Simulation summary

formula & space group & method & remark & formation energy per atom [eV/atom] & experiment \\
\hline
cubic Hf$_{2}$CoCu & Fm$\bar{3}$m & PET-OMat-S (machine-learned potential) & - & -0.2 & - \\
orthorhombic InBPAs & Pmm2 & PET-OMAD-S (machine-learned potential) & - & 0.1 & - \\
Ni2ZnGe & P4/mmm & DFT-r2SCAN & - & -0.2 & - \\
monoclinic palladous sulfate & C2/c & DFT-r2SCAN & doubtful: it relaxed to a cell whose proportions differ from the given one's by over 8% & -1.1 & - \\
RuB & P63/mmc & DFT (LDA) & doubtful: it includes the strain energy of another functional's geometry & -0.3 & - \\
C15 YIr2 & Fd-3m & MACE-MPA-0 (machine-learned potential) & - & -0.8 & formation enthalpy = -178.2 kJ/mol (powder, direct synthesis calorimetry at 1473 K) \\
Cr5Al & P4/mmm & LAK & doubtful: it includes the strain energy of another functional's geometry & 0.0 & - \\
trigonal CaTiTeO$_{6}$ & P312 & DFT-r2SCAN & - & -2.4 & - \\
trigonal Ru$_{3}$IrNi$_{2}$ & P3m1 & DFT-r2SCAN & - & 0.1 & - \\
Ga3PAs2 & Cmc21 & PET-OMat-S (machine-learned potential) & - & -0.4 & - \\
orthorhombic Ga$_{3}$AlNAs$_{3}$ & Pmm2 & DFT (LDA) & - & -0.4 & - \\
TaNi4Al5 & P4/mmm & DFT (LDA) & doubtful: it includes the strain energy of another functional's geometry & -0.6 & - \\
ScCo2Hf & Fm-3m & DFT-r2SCAN & - & -0.4 & - \\
tetragonal Hg$_{4}$S$_{3}$Te & P$\bar{4}$m2 & PBEsol+D3 & - & -0.3 & - \\
Ti2TaCu3 & P2/m & MACE-MPA-0 (machine-learned potential) & - & 0.0 & - \\
trigonal K$_{2}$SeO$_{3}$ & P$\bar{3}$m1 & DFT (LDA) & doubtful: it includes the strain energy of another functional's geometry & -1.7 & K2SeO3 (phase not stated): formation enthalpy = -979.5 kJ/mol (298 K) \\
rhombohedral Al$_{7}$P$_{2}$As$_{3}$Sb$_{2}$ & R3m & DFT-PBEsol & - & -0.3 & - \\
tetragonal InGa$_{2}$Al$_{2}$N$_{5}$ & I$\bar{4}$m2 & BLYP+D3(BJ) & doubtful: it includes the strain energy of another functional's geometry & -1.0 & - \\
trigonal La$_{2}$Zn$_{3}$NiAl$_{2}$ & P3m1 & DFT (LDA) & doubtful: it includes the strain energy of another functional's geometry & -0.4 & - \\
K2SCl6 & Fm-3m & WC & - & -1.1 & - \\
In2STe2 & I41md & MACE-MPA-0+D3(BJ) (machine-learned potential) & - & -0.3 & - \\
triclinic YCuMo$_{2}$O$_{8}$ & P$\bar{1}$ & SOGGA & - & -2.2 & - \\
tetragonal ZrNbV$_{2}$Ge$_{2}$ & P4mm & DFT (LDA) & - & -0.6 & - \\
cubic mercury(II) telluride & F$\bar{4}$3m & PET-OMat-S (machine-learned potential) & - & -0.2 & formation enthalpy = -7.6 kcal/mol, or -0.165 eV/atom (298 K) \\
orthorhombic PbGe$_{3}$Si$_{6}$ & Imm2 & DFT (LDA) & doubtful: it includes the strain energy of another functional's geometry & 0.1 & - \\
trigonal In$_{2}$PAs & P3m1 & r2SCAN+D4 & doubtful: it includes the strain energy of another functional's geometry & -0.4 & - \\
hexagonal Sr$_{2}$Si$_{3}$Al & P$\bar{6}$m2 & r2SCAN+SOC & - & -0.4 & - \\
trigonal CGe$_{7}$ & P3m1 & DFT-PBEsol & - & 0.3 & - \\
rhombohedral V$_{2}$CGe & R$\bar{3}$m & DFT-HSE06 & - & -0.5 & - \\
monoclinic Pd$_{3}$PtIn$_{4}$ & Pm & DFT (LDA) & doubtful: it includes the strain energy of another functional's geometry & -0.5 & - \\
rhombohedral Ta$_{2}$Fe$_{3}$Ni & R$\bar{3}$m & PET-OMat-S (machine-learned potential) & - & -0.2 & - \\
ScZr2Al & I4/mmm & DFT-r2SCAN & - & -0.3 & - \\